HSE gives ordered ZnS0.4Se0.6 in No. 44 (-2.4% strain applied along the [010] axis) a computed lowest direct bandgap of 2.694 eV. Experiment gives ZnS0.4Se0.6 (alloy, F-43m) a band gap of 2.83 eV (film, optical transmittance). HSE predicts that CdMg3Se3Te in R3m has a computed lowest direct bandgap of 2.542 eV.